DFT results

At the GGA-PBE level, the lead mercury telluride Pb2HgTe3 [Immm] shows an atomic volume of 33 A^3/atom.
According to GGA-PBEsol, the zirconium vanadium nitride ZrVN2 [P4/mmm] has an atomic volume of 10 A^3/atom.
According to PET-OMat-S+D3(BJ) (machine-learned potential), the gold scandium bromide AuScBr4 [C2/m] has an atomic volume of 29 A^3/atom.
According to PET-OMAD-S (machine-learned potential), B-alpha caesium tin iodide (uniaxial strain ∥ [001]: +0.8%) has an atomic volume of 46 A^3/atom. In experiments on unstrained CsSnI3 (Pnma), the volume is 43.59 Å³/atom (300 K, diffraction).
At the PET-OMAD-S (machine-learned potential) level, ordered In0.5Ga0.5As [P3m1] shows an atomic volume of 25 A^3/atom.
At the r²SCAN level, ordered Hf1.5Ti0.5NbN3 [P-3m1] ((0001) biaxial strain, ε = -0.75%) shows an atomic volume of 11 A^3/atom.
According to GGA-PBE, the indium silver oxide InAgO [P4_222] has an atomic volume of 21 A^3/atom.
At the MACE-MPA-0 (machine-learned potential) level, the scandium gallium aluminum oxide ScGa2AlO6 [R3] (uniaxial strain ∥ [11-20]: +1%) shows an atomic volume of 10 A^3/atom.
At the GGA-PBEsol level, ScAlO3 [P63/mmc] shows an atomic volume of 10 A^3/atom. Experiment gives ScAlO3 (Pnma) a volume of 9.30 Å³/atom (293 K, diffraction).
According to PBE+U+D3(BJ)-ATM, alpha-divanadium pentoxide [Pmmn] (at 2 gigapascals) has an atomic volume of 13 A^3/atom. In experiments on V2O5 (Pmmn) at ambient pressure, the volume is 12.65 Å³/atom (diffraction).
At the WC level, intermetallic TiWRu2 [P4/mmm] shows an atomic volume of 14 A^3/atom.
At the MACE-MPA-0 (machine-learned potential) level, the neodymium manganese silicide NdMn2Si2 [I4/mmm] (uniaxial strain ∥ [110]: +1.5%) shows an atomic volume of 17 A^3/atom. In experiments on unstrained NdMn2Si2 (I4/mmm), the volume is 16.99 Å³/atom (diffraction).